Computed values

K3H2Br (P-3m1)
functional: LDA
ΔHf: -0.96 eV atom⁻¹

GaAl4N2Sb3 (I-4m2)
functional: LDA
ΔHf: -0.30 eV atom⁻¹

Ti3Te2Se (R32)
functional: optB88-vdW
ΔHf: -0.78 eV atom⁻¹

ZrOsGe (P-62m)
functional: r2SCAN
ΔHf: -0.69 eV atom⁻¹

Au2ZnSnS3Se (P1)
functional: HSE06
ΔHf: -0.34 eV atom⁻¹

CdAs2 (P-3m1)
functional: RPA@r2SCAN
remark: doubtful: it includes the strain energy of another functional's geometry
ΔHf: 0.11 eV atom⁻¹
experiment: CdAs2 (I4122): formation enthalpy = -23.4 kJ/mol (by electromotive force measurements)

V2MnIr2Ru (I4mm)
functional: r2SCAN
remark: doubtful: it relaxed to a cell whose proportions differ from the given one's by over 8%
ΔHf: -0.41 eV atom⁻¹

TiVPd2Si4 (P4/mmm)
functional: PET-MAD-S 1.6 (machine-learned potential)
ΔHf: -0.42 eV atom⁻¹

LaAl3 (R-3m)
functional: PBEsol
ΔHf: -0.40 eV atom⁻¹
experiment: LaAl3 (P63/mmc): formation enthalpy = -176 kJ/mol (powder, direct calorimetry)

Ni6GeAs (P4/mmm)
functional: r2SCAN
ΔHf: -0.19 eV atom⁻¹

Ta2VN3 (Amm2)
functional: SevenNet-0 (machine-learned potential)
ΔHf: -0.97 eV atom⁻¹

LaLu3S4F4 (Imm2)
functional: PBEsol
ΔHf: -2.91 eV atom⁻¹